First-principles data

crystal	symmetry	system	method	remark	result	expt.
cubic Co7Nb	Fm-3m	-	PET-OMat-S (machine-learned potential)	-	polycrystalline longitudinal sound velocity 5.595 km s⁻¹; isotropic aggregate VS 3.040 km s⁻¹; θD from the mean sound velocity 445.7 K	-
hexagonal Sc3As2Se	P6_3/mmc	-	r2SCAN	-	cell volume per atom 21 Å3/atom	-
triclinic Al2La2SrGe4	P-1	atomic ordering with P-1 symmetry	optPBE-vdW	doubtful: it includes the strain energy of another functional's geometry	E − E(Cm ordering) -4.533 meV per atom	-
hexagonal HgPdY	P-62m	-	PET-MAD-S 1.6 (machine-learned potential)	-	formation enthalpy -0.8 eV/atom	-
tetragonal Pt2UP2	P4/nmm	-	MACE-MPA-0 (machine-learned potential)	-	cell volume per atom 17 Å3/atom	-
monoclinic CBr3F3Ge	C2/m	external pressure of 2 GPa	rVV10	-	calculated lowest direct band-gap energy E_dir 2.714 eV	-
tetragonal AgPt4Ca2Sb3	P-4m2	-	PET-OMat-S (machine-learned potential)	-	lowest optical phonon frequency at Γ (imaginary shown as negative) -43.60 1/cm	-
monoclinic PdHF6	C2/m	-	r2SCAN+D3(BJ)	doubtful	cell volume per atom 12 Å3/atom	-
Ti3Ag3Pd2	R-3m	-	PBEsol	-	formation enthalpy -0.1 eV/atom	-
monoclinic ordered K0.5Rb2.5CuBr2	C2/m	-	LDA	-	calculated band-gap energy 1.9 eV	-
monoclinic SnTa2ZrSe8	P2/m	-1% uniaxial strain parallel to [010]	r2SCAN+rVV10	-	longest Zr–neighbour distance in the first coordination sphere 2.689 Å; average lateral strain 0.216 %	-
WO3	Pbcn	-3% biaxial strain in the (001) plane	HSE06	doubtful: the result may have an error that comes from the set-up or the analysis	conduction-band effective mass 0.39 m_e	unstrained WO3 (P21/c): electron mass = 0.9 m_e (298 K, approximate value)
monoclinic ordered HfZr0.25Ti0.75O	Cm	(010)-plane biaxial strain: +1.6%	r2SCAN	-	longest O–neighbour distance in the first coordination sphere 2.378 Å; lattice strain perpendicular to the (010) planes -0.980 %	-
tetragonal Al2ZnCuY	I4mm	-	WC	doubtful: it includes the strain energy of another functional's geometry	formation enthalpy -0.5 eV/atom	-
Na2NbVS4	P-6m2	-	HSE06	doubtful: it includes the strain energy of another functional's geometry	formation enthalpy -1.3 eV/atom	-
triclinic C10H6F6N2O2	P-1	external pressure of 2 GPa	r2SCAN+D3(BJ)	-	conduction-band effective mass 1.90 m_e	-
monoclinic Sn3Pt2	P2_1/m	(010)-plane biaxial strain: -1.5%	r2SCAN+rVV10	-	D(E) averaged from about 0.2 eV below to about 0.2 eV above EF 0.312 states/eV per atom	-
tetragonal Ac2MgO4	I4/mmm	-	PBEsol	-	compression modulus 142 GPa	-
cubic MoRb4S4	P-43m	[110]–[001] shear strain: +3.6%	PBEsol	doubtful: the gap is so narrow that the bands may be inverted	mh* (harmonic average over directions) 1.981 m_e	-
triclinic C6H8I4Hg2N2	P-1	-	PET-MAD-S 1.6+D3(BJ) (machine-learned potential)	-	cell volume per atom 18 Å3/atom	-
FePdAs	P4/nmm	-	HSE12s	-	calculated band-gap energy 0.0 eV	-
CoIrPt2Cu2	C2/m	-	PBEsol	-	magnetic moment per atom 0.4 μ_B/atom	-
trigonal Al6TeSe2S3	P3m1	-	rev-vdW-DF2	-	formation enthalpy -0.8 eV/atom	-
trigonal ZnO	P3m1	(0001)-plane biaxial strain: +1.2%	r2SCAN+D3(BJ)	-	conduction-band effective mass 0.18 m_e	unstrained ZnO (P63mc): electron mass = 0.3 m_e
orthorhombic Hf5C4N	Immm	-	GAM	-	cell volume per atom 12 Å3/atom	-
rhombohedral ZnP2	R3m	-	PBEsol	-	D(E) averaged from about 0.2 eV below to about 0.2 eV above EF 0.308 states/eV per atom; mean carrier speed at the Fermi energy 9.856 10⁵ m/s	-
monoclinic Be2Si2P3Bi	C2	-	LDA	-	formation enthalpy -0.2 eV/atom	-
tetragonal Ga3PtIr2	P4/mmm	-	r2SCAN	-	cell volume per atom 14 Å3/atom	-
cubic TlBa2SbO6	Fm-3m	(001)-plane biaxial strain: -3%	HSE06	-	theoretical density 8.084 g cm⁻³; average nearest-neighbor distance ⟨dNN⟩ 2.162 Å; shortest Tl–X distance (X in the first shell) 2.125 Å; longest Tl–neighbour distance in the first coordination sphere 2.320 Å; lattice strain perpendicular to the (001) planes 2.641 %	-
monoclinic ordered Ga2S0.5Te2.5	C2/m	-	BEEF-vdW	-	D(E) averaged from about 0.2 eV below to about 0.2 eV above EF 0.392 states/eV per atom	-
ZrTaSiGe	Pmmm	-	PBEsol	-	D(E) averaged from about 0.2 eV below to about 0.2 eV above EF 0.500 states/eV per atom; mean carrier speed at the Fermi energy 5.920 10⁵ m/s	-
monoclinic NbTa2Te4	Pm	-	r2SCAN	-	formation enthalpy -0.4 eV/atom	-